DFT results

GGA-PBEsol predicts that KGeO6I [P312] has an average electron effective mass of 0.63 m0.

HSE predicts that RuPtP [F-43m] has a formation energy from the elements of -0.66 eV atom⁻¹.

rVV10 predicts that SnPtS$_{2}$TeSe [C2/m] (remark: doubtful: the gap is so narrow that the bands may be crossed or inverted) has a computed energy band gap of 0.08 eV.

r²SCAN predicts that Cs$_{2}$HfBr$_{5}$I [I4mm] (uniaxial [110] strain of +2%) has a cell volume per atom of 38.8 A^3/atom.

GGA-PBEsol gives TaPt$_{3}$Zn$_{2}$ [P4/mmm] a cell volume per atom of 14.6 A^3/atom.

r²SCAN gives CaAlAs [I4/mmm] a lowest optical phonon frequency at Γ (imaginary shown as negative) of 38.78 cm⁻¹.

PET-OMat-S (machine-learned potential) predicts that TiTa$_{7}$ [P4/mmm] has a cell volume per atom of 18.1 A^3/atom.

TM predicts that In$_{2}$GaAs$_{2}$Sb [P3m1] (uniaxial [0001] strain of +0.8%) (remark: doubtful: the cell isn't fully relaxed) has a N(E) within ~0.2 eV of E$_{F}$ of 0.056 states/eV per atom, an elastic strain energy of 0.439 meV atom⁻¹ and a stress along the uniaxial loading direction (positive for tension) of 0.716 GPa.

GGA-PBEsol gives Sc$_{5}$Ga$_{3}$N$_{8}$ [Immm] a transverse sound velocity v$_{t}$ of the polycrystalline aggregate of 5.137 km/s and an elastic-constant Debye temperature T$_{D}$ of 770.6 K.

HSE12s predicts that VAg [P4/nmm] (at 16 GPa) has a computed energy band gap of 0.00 eV.

optPBE-vdW predicts that W$_{2}$Mo$_{4}$RuRh [Pmmm] has a cell volume per atom of 15.7 A^3/atom.

SOGGA predicts that Hf$_{2}$ZrSnSe$_{2}$S$_{6}$ [Cm] (remark: doubtful: it includes the strain energy of another functional's geometry) has a ΔE$_{mix}$ vs. C2/m Hf$_{2}$ZrSnSe$_{8}$ and C2/m Hf$_{2}$ZrSnS$_{8}$ of 1.908 meV atom⁻¹.

HSE gives TiGeSi [Fdd2] a formation energy from the elements of -0.49 eV atom⁻¹.

r²SCAN predicts that gamma′-Ni3Al [Pm-3m] (+1.6% biaxial strain in the (001) plane) has a computed energy band gap of 0.00 eV. Experiment gives unstrained Ni3Al (Cu3Au type, Pm-3m) a band gap of 0 eV (a metal, no gap).

GGA-PBEsol predicts that CaGaAlSe$_{2}$S$_{2}$ [P2$_{1}$] (-1.6% biaxial strain parallel to (010)) has an ε$_{s}$ of 10.3.

GGA-PBEsol gives wurtzite MgSe (uniaxial [1-100] strain of +0.75%) a cell volume per atom of 26.2 A^3/atom.

r2SCAN+D3(BJ) gives C$_{2}$HgN$_{2}$ [I-42d] (at 1.5 GPa) a change in cell volume of -9.270 %.

r²SCAN gives RbMgSbBr$_{6}$ [P312] an ε$_{s}$ of 9.3.

r²SCAN gives LaAgSn [P6$_{3}$mc] a formation energy from the elements of -0.73 eV atom⁻¹.

r²SCAN gives SrCaI$_{4}$ [Cmmm] (remark: without LO-TO splitting) a highest phonon wavenumber at q = 0 (without LO–TO splitting) of 172 cm⁻¹.

GGA-PBEsol predicts that Rh$_{3}$As$_{2}$ [P-4m2] has a N(E) within ~0.4 eV of E$_{F}$ of 0.579 states/eV per atom and a highest Γ-point phonon frequency of the simulation cell of 287.2 cm⁻¹.

GFN1-xTB (tight binding) predicts that hcp Ru [P63/mmc] (+3% uniaxial strain along [11-20]) has a lowest optical phonon frequency at Γ (imaginary shown as negative) of 150.3 cm⁻¹.

HSE gives Ag2CdSiTe4 [I-42m] a computed lowest direct bandgap of 1.104 eV.

HSE06+D3(BJ) predicts that TaO$_{2}$ [P-3m1] (remark: without LO-TO splitting) has a highest phonon wavenumber at q = 0 (without LO–TO splitting) of 636 cm⁻¹.

HSEsol predicts that Al3B2P3As2 [R3m] (-0.75% biaxial strain in the (0001) plane) has a computed lowest direct bandgap of 1.387 eV, an elastic strain energy of 1.336 meV atom⁻¹ and a mean in-plane stress σ$_{∥}$ (positive = tensile) of -1.656 GPa.

MACE-MPA-0+D3(BJ) (machine-learned potential) gives Cu$_{2}$Se [Pn-3m] a cell volume per atom of 22.8 A^3/atom. When Cu2Se (F-43m) is measured, the volume is 16.60 Å³/atom (diffraction).

r²SCAN gives CsInSe [C2/m] an orientationally averaged effective hole mass (harmonic average) of 1.090 m0.

SG4 gives Ca$_{4}$AuGa [P4/mmm] a computed energy band gap of 0.00 eV.

r²SCAN gives Zr$_{2}$AlN [R3m] a basal-plane ρλ of 14.54 10⁻¹⁶ Ω m² and a ρλ along the c-axis of 23.82 10⁻¹⁶ Ω m².

GGA-PBEsol predicts that Pb$_{4}$SSe$_{2}$Te [P2/m] has a cell volume per atom of 29.0 A^3/atom.

HISS+SOC predicts that Hg4Zn3Se2Te5 [R3m] (+2.4% biaxial strain in the (11-20) plane) has a cell volume per atom of 31.0 A^3/atom.

SCAN gives FeZn [Pm-3m] a computed energy band gap of 0.00 eV.